BePbN2 (space group I-42d) | PBEsol | energy of formation: 0.01 eV/atom
rhombohedral Mn2Co4Pd (space group R3m) | PBEsol | volume: 11.0 Å³/atom
hexagonal TiCrAs (space group P-62m) | MACE-MPA-0 (machine-learned potential) | volume: 14.1 Å³/atom
MnCuCo4Sn2 (space group P4/mmm), +0.75% biaxial strain in the (001) plane | HSE06 (remark: doubtful: it relaxed to a cell whose proportions differ from the given one's by over 8%) | volume: 14.9 Å³/atom
orthorhombic TiMo5 (space group Cmmm) | WC | density of states within about 0.2 eV of the Fermi level: 0.480 states/eV per atom
cubic As4GeS8 (space group F-43m) | HSE06 | computed smallest direct gap: 2.110 eV | median energy of the optical transitions: 4.492 eV
monoclinic Ba3Hg4Ge2 (space group C2/m) | r2SCAN | density: 8.057 g/cm³ | mean distance to the nearest neighbour: 3.034 Å | lattice constant a: 12.41 Å | lattice constant b: 4.835 Å | lattice constant c: 9.698 Å | β of the conventional cell: 105.7 °
monoclinic SnSbSe2 (space group P2_1/m), -1% biaxial strain in the (001) plane | r2SCAN | longest distance from Sn to its first shell of neighbours: 3.317 Å | strain normal to the (001) plane: 0.717 %
cubic SiF4 (space group I-43m), at 2 GPa | M11 | computed band gap: 16.16 eV
hexagonal Ni2B (space group P6_3/mmc) | PBEsol (remark: without LO-TO splitting) | top optical phonon: 683 cm-1
monoclinic ScO2 (space group C2/m) | MACE-MPA-0 (machine-learned potential) | volume: 10.9 Å³/atom
tetragonal Tl3SeO4F (space group I4/mcm) | PBEsol | volume: 18.3 Å³/atom
Ca2AuC (space group Cmcm) | PET-MAD-S 1.6 (machine-learned potential) | lowest optical phonon at the zone centre (negative if imaginary): 53.59 cm⁻¹
orthorhombic CaGa2Se2Te2 (space group Cccm), +1.2% biaxial strain in the (001) plane | B3LYP | computed smallest direct gap: 2.230 eV
Ti3NbNi2 (space group P4/mmm) | LDA | volume: 13.8 Å³/atom
triclinic Cr3Se4 (space group P-1), +3% biaxial strain in the (001) plane, other dimensions held | PBEsol | net moment: 0.00 μB/atom
AuCu I | r²SCAN+SOC | volume: 14.4 Å³/atom; vs experiment: volume = 14.39 Å³/atom (diffraction)
tetragonal MnZn2 (space group P4/mmm) | TM (remark: not the ground state) | density of states within about 0.2 eV of the Fermi level: 0.671 states/eV per atom | mean Fermi velocity: 4.496 10⁵ m/s | spin polarisation near the Fermi level: -49.36 % | largest spin moment on one atom: 3.011 μB
orpiment (As2S3) (space group P21/c) | revM11 | computed band gap: 7.74 eV; vs experiment: band gap = 2.7 eV (monoclinic alpha (orpiment), optical absorption)
tetragonal Ag4CuAuTa2Te8 (space group I-4m2) | PET-OMat-S (machine-learned potential) | energy of formation: -0.26 eV/atom
trigonal Ti2WPt3 (space group P3m1) | r²SCAN-L (remark: doubtful: the average over energy may be far from the value at the Fermi level itself, and can even change the other way) | density of states within about 0.2 eV of the Fermi level: 0.839 states/eV per atom
orthorhombic Zr3Rh2PdAlIn2 (space group Amm2), +1% biaxial strain in the (001) plane | rev-vdW-DF2 | density of states within about 0.2 eV of the Fermi level: 0.539 states/eV per atom
MgCd3SSe3 (space group P3m1), -3% biaxial strain in the (0001) plane | BLYP | computed smallest direct gap: 0.895 eV
monoclinic SnPb2STe2 (space group C2/m), Immm order | HSE06 | density: 7.264 g/cm³ | mean distance to the nearest neighbour: 3.070 Å
In3GaP2As2 (space group Amm2) | r2SCAN | energy of formation: -0.38 eV/atom
IrNi7 (space group Fm-3m) | LDA | net moment: 0.40 μB/atom
monoclinic PO2 (space group P2_1/c) | LDA | mean electron mass: 0.93 m_e
monoclinic Ca3Mg2Ge4 (space group C2/m) | r2SCAN | mean distance from the Mg site to its 4 nearest neighbours: 2.716 Å
tetragonal TaPt6Ga (space group P4/mmm) | r2SCAN | elastic constant C33: 346.9 GPa | elastic constant C44: 105.3 GPa | Poisson's ratio (Hill average): 0.335 | longitudinal speed of sound in a polycrystal: 4.450 km/s | transverse speed of sound in a polycrystal: 2.217 km/s | elastic Debye temperature: 297.9 K
NaCl-type CeN, +0.5% biaxial strain in the (111) plane | r2SCAN (remark: doubtful) | density of states within about 0.2 eV of the Fermi level: 1.198 states/eV per atom
rhombohedral BaB2HfO6 (space group R-3) | WC | mean electron mass: 1.11 m_e
InGa2TeSe2 (space group P3m1) | mBEEF | hole mass (harmonic mean over directions): 0.316 m_e